[PBE+U] (010) orthorhombic Na2MnCl4 surface (Pbam), film thickness 6.0 Å: max. atomic spin moment m_s = 4.636 Bohr magnetons
[r²SCAN] trigonal PbSb2O6 (lead metaantimonate) (P-31m), W incorporated on the Sb sublattice (W_Sb), 1 of 12 replaced (remark: doubtful): max. atomic spin moment m_s = 0.384 Bohr magnetons
[GGA-PBEsol] pyrolusite (manganese dioxide) (remark: not the ground state): max. atomic spin moment m_s = 2.694 Bohr magnetons [measured: ordered moment = 2.34 μB (rutile, for Mn, neutron scattering)]
[LDA] rhombohedral Na2ReI6 (R-3), two-dimensional structure, 1 ML: max. atomic spin moment m_s = 2.078 Bohr magnetons